First-principles data

SrVP2 in Cmce by vdW-DF-cx => mean atomic volume 22.0 A^3/atom
MnPTe3, sheet, -3% biaxial strain in its plane by DFT (LDA) => computed energy band gap 0.00 eV
TiMo3N4 in P2/m by DFT (r2SCAN) => E_f -0.85 eV atom⁻¹
NiIrGe in P4/nmm by DFT (PBEsol) => density of states N(E) averaged over approximately EF ± 0.2 eV 0.894 states/eV per atom
Ta4S3Se5 in Pm by PBE+D3(BJ) => E_f -0.95 eV atom⁻¹
SnGeS4 in Cmmm by DFT (PBE) => density of states N(E) averaged over approximately EF ± 0.2 eV 0.154 states/eV per atom
SiGe in P-6m2, biaxially strained by -1.5% in the (10-10) plane, cell otherwise fixed by DFT (LDA) (remark: without LO-TO splitting) => top zone-centre optical mode 493 cm^-1 [expt.: Si0.5Ge0.5 (diamond-type random alloy, Fd-3m): highest zone-centre phonon = 490 cm⁻¹ (film, 300 K, Raman scattering)]
Sb in Pm-3m by DFT (r2SCAN) (remark: doubtful) => density of states N(E) averaged over approximately EF ± 0.4 eV 0.537 states/eV per atom
magnesium monosulfide (MgS) in P3m1 by DFT (r2SCAN) (remark: without LO-TO splitting) => top zone-centre optical mode 424 cm^-1 [expt.: MgS (Fm-3m): highest zone-centre phonon = 240 cm⁻¹ (infrared spectroscopy)]
cesium cadmium tribromide (CsCdBr3) in P63/mmc, uniaxially strained by +1% along [11-20] by DFT (PBE) => avg. transverse strain εT -0.228 %
TiNiAl2 in Pmc21, ε_biax = +1% in the (100) plane by DFT (PBEsol) => mean atomic volume 14.2 A^3/atom
wurtzite indium mononitride in P63mc, ε_biax = +1.5% in the (0001) plane by DFT (PBEsol) => ε⊥ (normal to the (0001) plane) -1.224 %